Calculated properties

compound, space group, system, theory, remark, result, lab value
SiO2, "P2_1/c, #14", -0.75% equibiaxial strain in (100), DFT (PBEsol), doubtful, hole mass (harmonic mean over directions) 2.895 m_e, -
CaFeOSe, "P2_1, #4", -, r2SCAN meta-GGA, doubtful, mean electron effective mass 3.61 electron masses, -
Al3CoNi, P3m1, -, r2SCAN meta-GGA, -, density 4.909 g/cm³; mean distance to the nearest neighbour 2.409 Å; lattice constant a 3.993 Å; lattice constant c 4.865 Å; mean distance from the Co site to its 11 nearest neighbours 2.518 Å, -
MgPbSe2, "P4/mmm, #123", -, DFT-LDA, -, calculated band gap 0.0 eV, -
Cs4Pb4I3Cl9, Pm, -, M05-2X, -, calculated band gap 5.9 eV, -
TaCoRu, "P6_3/mmc, #194", -, MACE-MPA-0 (machine-learned potential), -, bulk modulus 299 GPa, -
EuMg5, "P6/mmm, #191", -, HSE12s, -, volume 28 Å³ per atom, EuMg5 (P63/mmc): volume 28.07 Å³/atom (diffraction)
Sc6MoO12, "R-3, #148", -, MS1, -, volume 12 Å³ per atom, -